Simulation summary

compound  symmetry  case  theory  remark  result  observed
alpha-cristobalite-like CO2  -  -  r²SCAN  -  volume per atom 7 Å³/atom  CO2 (Pa-3): volume = 14.82 Å³/atom (150 K, diffraction)
SnSiO4  Cmmm  (010) surface, 6.5 Å film  LDA  -  IP 7.7 eV  -
Al3BN4  P-42m  neutral Al interstitial, under +2.4% of biaxial strain in the (001) plane, 32-atom cell, from the pure elements  PBE  doubtful: it includes the strain energy of another functional's geometry  formation enthalpy 5.1 eV  -
FeCl3  P312  -  rev-vdW-DF2  -  unit cell dimension a 6.035 angstrom; c-axis length 17.24 angstrom; mass density 2.973 g/cm³; average nearest-neighbor distance 2.387 angstrom; mean spacing of neighbouring layers 5.746 angstrom  FeCl3 (R-3): density = 2.9 g/cm³ (given as specific gravity)
WMoSe3Te  C2/m  sheet, 2 layers  r2SCAN+D3(BJ)  -  average nearest-neighbor distance 2.559 angstrom; out-of-plane distance between the outermost atoms 10.24 angstrom; mean spacing of neighbouring layers 6.564 angstrom  -
WMo (001) surface  Imma  13.3 Å film  LDA  -  electronic DOS in a window of about ±0.2 eV centered on the Fermi energy 0.695 states/eV per atom  -
theta-Al2Cu  I4/mcm  (101) surface, 9.5 Å film  PBE+D4  -  electronic DOS in a window of about ±0.2 eV centered on the Fermi energy 0.393 states/eV per atom  -
rocksalt LaTe (110) surface  -  9.0 Å film  r²SCAN  doubtful  electronic DOS in a window of about ±0.2 eV centered on the Fermi energy 0.759 states/eV per atom  -
Hg3AsSe3SI  P63mc  sheet, 1 layer  PBE+D3(BJ)  doubtful  IP 5.7 eV  -
PdPtGe  Pm  -  PBEsol  -  volume per atom 15 Å³/atom  -
2H epsilon-GaSe  -  neutral Ga antisite on the Se site (site 1 of 2), 32-atom cell  PBE+D3  doubtful: the moment doesn't fit the electron count, so bands are partly filled on this k-mesh  total spin moment ms of the cell 0.556 μ_B; largest on-site spin moment 0.239 μ_B  -
BaSrGa3Al  P3m1  -  PET-OMAD-S (machine-learned potential)  -  volume per atom 27 Å³/atom  -
calcite (CaCO3)  -  -  PBEsol  -  formation energy per atom -2.4 eV atom⁻¹  formation enthalpy = -1206.9 kJ/mol (calcite, 298 K)
CdZnO2 (11-20) surface  P3m1  5.1 Å film  PBEsol  -  E_surf 0.8 J m-2  -
LiInS2  R3m  (11-20) surface, 3.8 Å film  PBEsol  -  EA 3.4 eV  -
W2B  I4/mcm  Ta substitutional on W, 1 in 16  r²SCAN  -  electronic DOS in a window of about ±0.4 eV centered on the Fermi energy 0.485 states/eV per atom  -